Computed values

Calculations on an ultrathin sheet of 1T-tantalum(IV) selenide (number of layers: 3) with PBE+D3(BJ) yield an energy of cleavage of 0.64 J/m2.
Calculations on a Si substitutional on Sb (next to 3 Ge and 1 Hg) in HgGeSb2 in R3m (7.14% Si-doped) with revTPSS yield a density of states N(E) averaged over approximately EF ± 0.4 eV of 0.337 states/eV per atom.
With GGA-PBEsol, we obtain for an ultrathin sheet of SnSb2S2Te2 (biaxial strain ε∥ = -0.5%) (remark: doubtful) a valence band maximum below the vacuum level of 4.47 eV.
Calculations on TiZrPbSrO6(100) in I-4 (5.7 Å thick film) with r²SCAN yield a surface formation energy of 0.88 J/m2.
With rSCAN, we obtain for a neutral Sb vacancy (site 2 of 2) in In2PSb in P3m1 (32-atom cell, from the pure elements) (remark: doubtful: it includes the strain energy of another functional's geometry) a formation enthalpy of 1.97 eV.
With PBE+D3(BJ), we obtain for the (110) surface of Rb4HCl3 in P4/mmm (16.1 Å film) a theoretical minimum vertical band gap of 3.303 eV.
With r²SCAN, we obtain for Al2CS(11-20) in R3m (3.5 Å thick film) an electron affinity of 2.70 eV.
With LDA, we obtain for the (110) surface of YAlSi in Cmcm (11.2 Å film) a density of states N(E) averaged over approximately EF ± 0.2 eV of 0.455 states/eV per atom.
Calculations on Si2Ge in Pm with GGA-PBEsol yield a density of states N(E) averaged over approximately EF ± 0.4 eV of 0.313 states/eV per atom.
With GGA-PBE, we obtain for cubic boron monoarsenide in F-43m an average volume per atom of 13.9 Å³ per atom. Experimentally, BAs (F-43m) has a volume of 13.63 Å³/atom (diffraction).
Calculations on CrAsBr in P3m1 with rev-vdW-DF2 yield an avg. Fermi velocity vF of 1.916 10⁵ m/s and a largest on-site spin moment of 2.450 μ_B.
With GGA-PBE, we obtain for NiPt2Ti3Ge3 in I-4m2 a Debye temperature derived from elastic moduli of 351.1 K.
Calculations on ordered PbS0.5Se0.5(11-20) in R-3m (8.5 Å thick film) with GGA-PBE (remark: doubtful: it includes the strain energy of another functional's geometry) yield a surface formation energy of 0.24 J/m2.
With WC, we obtain for Ca2BaAs2(100) in Cmc21 (9.3 Å thick film) a valence band maximum below the vacuum level of 2.59 eV.
With GGA-PBEsol, we obtain for CdCa3O4(110) in P4/mmm (9.5 Å thick film) an electron affinity of 2.28 eV.
With PET-OMAD-S (machine-learned potential), we obtain for Pd2K3CsCl8 in Fmmm an E_form of -1.42 eV/atom.